Simulation summary

orthorhombic Fe6MnPdB4 [Amm2]
functional: HISS
calculated Eg: 0.00 eV

GaAl3N4 [Amm2], +1% uniaxial strain along [100]
functional: DFT-HSE06
calculated Eg: 4.50 eV
experiment: Al0.75Ga0.25N (alloy, wurtzite, P63mc): band gap 5.25 eV (film, 300 K, deep-UV photoluminescence)

Ba2HfS2Te2 [I4/mmm]
functional: MGGAC
calculated Eg: 0.77 eV

Rb2BeO2 [I4/mmm], on the lattice of K2BeO2
functional: DFT-HSE06
calculated Eg: 4.45 eV

cubic HfSi7 [Fm-3m]
functional: DFT-HSE06
calculated Eg: 0.00 eV

rhombohedral KBaSrO6I [R3]
functional: DFT (LDA)
calculated Eg: 2.19 eV

orthorhombic TiVC [Cmmm]
functional: DFT-PBEsol
calculated Eg: 0.00 eV

rhombohedral NaScPb2O6 [R3], (10-10)-plane biaxial strain: -0.5%
functional: HLE17
calculated Eg: 1.28 eV

tetragonal Hf4NiSi [I422]
functional: DFT-HSE06
calculated Eg: 0.00 eV

tetragonal BaRu2GeP [I4mm]
functional: DFT-HSE06
calculated Eg: 0.00 eV

Zr2Tl [I4/mmm]
functional: HISS
calculated Eg: 0.00 eV

monoclinic ordered Mg0.5Cd0.25Zn0.25Se [Cm], (001)-plane biaxial strain: +1.6%
functional: DD-r²SCANH
calculated Eg: 3.16 eV

tetragonal RbAgGe2 [P4/mmm]
functional: AM05
calculated Eg: 0.64 eV

layered LiCoO2 [R-3m], +1.2% uniaxial strain along [1-100]
functional: SCAN0
calculated Eg: 5.76 eV

monoclinic ZnCdHgSe2Te [Cm]
functional: DFT-PBEsol
calculated Eg: 0.00 eV

orthorhombic PdTe [Cmcm]
functional: DFT (LDA)
calculated Eg: 0.00 eV
experiment: PdTe (NiAs type, P63/mmc): band gap 0 eV (a metal, no gap)

rhombohedral LiNbSeO6 [R3]
functional: DFT (LDA)
calculated Eg: 1.67 eV

ε-FeSi-type NiSi, uniaxial [111] strain of +1.2%
functional: r²SCAN+rVV10
calculated Eg: 0.00 eV
experiment: unstrained NiSi (Pnma): band gap 0 eV (a metal, no gap)

ZrAu2 [I4/mmm], on the lattice of NbAu2
functional: DFT-HSE06
calculated Eg: 0.00 eV

tetragonal ordered CdSn0.5Ge0.5As2 [I-4]
functional: r²SCANh+SOC
calculated Eg: 0.36 eV

SrRhZn [P-6m2]
functional: DFT-HSE06
calculated Eg: 0.00 eV

hexagonal NbPdGa [P63/mmc]
functional: DFT-HSE06
calculated Eg: 0.00 eV

tetragonal Sr2ScSbO6 [I4/m], +1.6% biaxial strain in (110), no Poisson relaxation
functional: DD-r²SCANH
calculated Eg: 6.55 eV

orthorhombic TaCoIrAl [Pmmm], lattice fixed to that of TaRuIrAl
functional: DFT-HSE06
calculated Eg: 0.00 eV